Simulation summary

NiInGa2 in Cmcm by r²SCAN → cell volume per atom 16.3 Å^3/atom
Ba₂Cu₄Sb₃Sn in P4̄m2 by r²SCAN → cell volume per atom 23.5 Å^3/atom
Cr₂O₈PbTl₂ in R3̄m by r²SCAN → cell volume per atom 15.9 Å^3/atom
C₂H₄N₈O₂Rb₂ in P2₁/c by r2SCAN+rVV10 → cell volume per atom 12.4 Å^3/atom
Cs₂F₆Li₂Zn in R3̄m by r²SCAN → cell volume per atom 16.0 Å^3/atom
CaGa₄Zn in Cmcm by r²SCAN → cell volume per atom 18.9 Å^3/atom
C13H8ClNO3 in P-1 by r2SCAN+rVV10 → cell volume per atom 10.3 Å^3/atom
CoGa₂RuY in I4̄m2 by r²SCAN → cell volume per atom 17.0 Å^3/atom
AsLaNi in P6̄m2 by r²SCAN → cell volume per atom 20.6 Å^3/atom
HfOsBe4 in F-43m by r²SCAN → cell volume per atom 10.9 Å^3/atom
Sr2Pt3AgSn4 in P-4m2 by r²SCAN → cell volume per atom 23.6 Å^3/atom
LaBiO2Te in I4mm by r²SCAN → cell volume per atom 21.3 Å^3/atom
CaMg₃Pd in Pnma by r²SCAN → cell volume per atom 23.6 Å^3/atom
Cr₂ErSi₂ in I4/mmm by r²SCAN → cell volume per atom 16.6 Å^3/atom
AuDyGe in P6₃mc by r²SCAN → cell volume per atom 20.7 Å^3/atom; vs measured: volume 20.46 Å³/atom (diffraction)
NiPdPt₂ in P4/mmm by r²SCAN → cell volume per atom 14.1 Å^3/atom
C₄SiV₁₆ in C2/m by r²SCAN → cell volume per atom 11.5 Å^3/atom
InMnO₆Tl₂ in P1 by r²SCAN → cell volume per atom 12.6 Å^3/atom
CuIr₂Ni₂ in P1̄ by r²SCAN → cell volume per atom 12.3 Å^3/atom
PuRb₂S₄Y in P2/m by r2SCAN+rVV10 → cell volume per atom 27.7 Å^3/atom
Ba2CuZrTe5 in Cmc21 by r2SCAN+rVV10 → cell volume per atom 32.7 Å^3/atom
Ag₂CuF₆Mg in P2₁/c by r²SCAN → cell volume per atom 12.1 Å^3/atom
LaS₈Ti₄ in R3̄m by r²SCAN → cell volume per atom 21.7 Å^3/atom
KNaCl2 in R-3m by r2SCAN+rVV10 → cell volume per atom 25.7 Å^3/atom